titanium nitride, -1% isotropic strain within the (001) plane
functional: RPBE
cell volume per atom: 9.7 Å3/atom
observed: unstrained TiN (Fm-3m): volume 9.49 Å³/atom (diffraction)

ordered W0.375Mo0.625N [P-3m1], -2% uniaxial deformation along [1-100]
functional: r2SCAN
cell volume per atom: 10.0 Å3/atom

Ti3C2Si [P63/mmc], +2.4% biaxial strain in the (0001) plane
functional: PBEsol
cell volume per atom: 12.2 Å3/atom
observed: unstrained Ti3C2Si (P63/mmc): volume 11.96 Å³/atom (diffraction)

Ga2LuO6Y [I-42m]
functional: PBE
cell volume per atom: 11.1 Å3/atom

MoTi [C2/m], +1.5% uniaxial deformation along [001]
functional: LDA
cell volume per atom: 15.2 Å3/atom

PtS6Se2Sn3 [Cm], under 3 GPa
functional: PBE+D3(BJ)
cell volume per atom: 20.5 Å3/atom

bcc indium
functional: PBEsol
cell volume per atom: 25.9 Å3/atom
observed: In (I4/mmm): volume 26.14 Å³/atom (diffraction)

O4RhTa [I41md]
functional: PET-MAD-S 1.6 (machine-learned potential)
cell volume per atom: 11.2 Å3/atom

O6Pb2SnZr [P4/mmm]
functional: PBE
cell volume per atom: 14.6 Å3/atom

Nb2CN [Pmmn], +1% uniaxial strain along [001]
functional: PBEsol
cell volume per atom: 10.8 Å3/atom

MgN2Zr [R-3m]
functional: PBE
cell volume per atom: 11.6 Å3/atom

Pt2Ge [Pnma]
functional: LDA
cell volume per atom: 15.1 Å3/atom

lead scandium tantalate [P4/mmm]
functional: LDA
cell volume per atom: 13.0 Å3/atom

rutile germanium dioxide
functional: LDA
cell volume per atom: 9.1 Å3/atom
observed: volume 9.26 Å³/atom (diffraction)

BaSb2 [P21/m], +1.5% isotropic strain within the (001) plane
functional: r2SCAN
cell volume per atom: 36.7 Å3/atom

Ba2CuTe3 [P-6], under 4 GPa
functional: PET-OMAD-S (machine-learned potential)
cell volume per atom: 40.7 Å3/atom

ordered FeGe0.5Si0.5 [P-6m2], +2% isotropic strain within the (0001) plane
functional: MACE-MPA-0 (machine-learned potential)
cell volume per atom: 13.9 Å3/atom

CdZnSSe [Pmm2]
functional: PBE
cell volume per atom: 24.7 Å3/atom

O3SbTl [R-3]
functional: LAK
cell volume per atom: 18.6 Å3/atom
observed: O3SbTl (P6322): volume 17.40 Å³/atom (diffraction)

rocksalt gallium nitride [Fm-3m], +1.6% uniaxial deformation along [111]
functional: PET-MAD-S 1.6+D3(BJ) (machine-learned potential)
cell volume per atom: 9.4 Å3/atom
observed: unstrained GaN (P63mc): volume 11.52 Å³/atom (diffraction)

CaMg3O8 [R-3]
functional: LDA
cell volume per atom: 9.8 Å3/atom

Hf3MgO10Sr4 [I-4m2]
functional: PBEsol
cell volume per atom: 16.5 Å3/atom

copper aluminum oxide [Pna21], +1% isotropic strain within the (010) plane
functional: rigid-ion Morse (force field)
remark: doubtful: it relaxed to a cell whose proportions differ from the given one's by over 8%
cell volume per atom: 9.3 Å3/atom
observed: unstrained CuAlO2 (R-3m): volume 10.04 Å³/atom (diffraction)

cadmium telluride [P6422]
functional: PET-MAD-S 1.6 (machine-learned potential)
cell volume per atom: 31.4 Å3/atom
observed: CdTe (F-43m): volume 34.01 Å³/atom (diffraction)

rocksalt lanthanum antimonide [Fm-3m], -2% isotropic strain within the (001) plane
functional: PET-OMat-S (machine-learned potential)
cell volume per atom: 33.9 Å3/atom
observed: unstrained LaSb (Fm-3m): volume 34.17 Å³/atom (diffraction)

O8Sr2TeW [I-4]
functional: SevenNet-0 (machine-learned potential)
cell volume per atom: 15.5 Å3/atom

Ag2CuSn [P3m1]
functional: PBEsol
cell volume per atom: 17.5 Å3/atom

Ir2ReSi2Y [Cmmm]
functional: optB88-vdW
cell volume per atom: 16.7 Å3/atom

A7 antimony, +2.4% isotropic strain within the (0001) plane
functional: PET-OMat-S (machine-learned potential)
cell volume per atom: 32.6 Å3/atom
observed: unstrained Sb (R-3m): volume 30.21 Å³/atom (299 K, diffraction)

TaNb2TiCo8 [P3m1], +1% uniaxial strain along [0001]
functional: PBE
cell volume per atom: 12.6 Å3/atom

TaNbO5 [P2/m], +1.2% biaxial strain in the (001) plane
functional: PET-MAD-S 1.6 (machine-learned potential)
cell volume per atom: 18.3 Å3/atom

indium nitride [F-43m], -4.5% isotropic strain within the (001) plane
functional: PET-OMAD-S+D3(BJ) (machine-learned potential)
cell volume per atom: 14.7 Å3/atom
observed: unstrained InN (P63mc): volume 15.39 Å³/atom (diffraction)